In experiments on B2O3 (P3121), the volume is 9.05 Å³/atom (diffraction). PBEsol+D3(BJ) gives α-B2O3 in P3121 (started as P3121) a volume of 8.5 Å³ per atom.
In the lab, unstrained BaRuO3 (R-3m) shows a volume of 13.78 Å³/atom (diffraction). r2SCAN predicts that 9R-barium ruthenate ((0001) biaxial strain, ε = +1%) has a volume of 13.9 Å³ per atom.
r2SCAN predicts that cubic PtNiAl2 in Pm-3m has a volume of 13.1 Å³ per atom.
HSE06 gives monoclinic RbNaZnO2 in C2/c a volume of 15.9 Å³ per atom.
OFR2 predicts that Hg2Sn4Se5Te in P3m1 has a volume of 25.9 Å³ per atom.
r2SCAN+rVV10 predicts that SrPd3Ge in Imma has a volume of 20.5 Å³ per atom.
Measurements on unstrained Nb (Im-3m) find a volume of 18.07 Å³/atom (diffraction). ADP (force field) gives cubic niobium metal in Im-3m (-2% [001] uniaxial strain) a volume of 17.6 Å³ per atom.
In experiments on unstrained NiAs2 (Pnnm), the volume is 16.29 Å³/atom (diffraction). PET-OMat-S (machine-learned potential) gives rammelsbergite (nickel diarsenide) in Pnnm ((001) biaxial strain, ε = +0.75%) a volume of 16.6 Å³ per atom.
SevenNet-0 (machine-learned potential) gives Mg4RhHg2Ag in R-3m a volume of 18.7 Å³ per atom.
Measurements on AgAlS2 (P3m1) find a volume of 18.14 Å³/atom (diffraction). HSE06 gives trigonal silver aluminum disulfide in P3m1 a volume of 18.4 Å³ per atom.
PET-OMat-S (machine-learned potential) predicts that orthorhombic Ru5Ir in Cmmm has a volume of 13.9 Å³ per atom.
PBEsol gives cubic Sc3SnO in Pm-3m a volume of 17.0 Å³ per atom.
PBEsol predicts that tetragonal Fe5Co2Ni in I4/mmm ((001) biaxial strain, ε = -1%) has a volume of 11.0 Å³ per atom.
PET-MAD-S 1.6 (machine-learned potential) gives orthorhombic ZrTiSi2 in Pmm2 (under 3 GPa) a volume of 16.2 Å³ per atom.
MACE-MPA-0 (machine-learned potential) predicts that Ta5Nb5Mn2 in Pmm2 (Pmm2 order with 41% unlike pairs) has a volume of 17.0 Å³ per atom.
HSE06 gives hexagonal SrAuAs in P-6m2 ((0001) biaxial strain, ε = -2.4%) a volume of 24.2 Å³ per atom.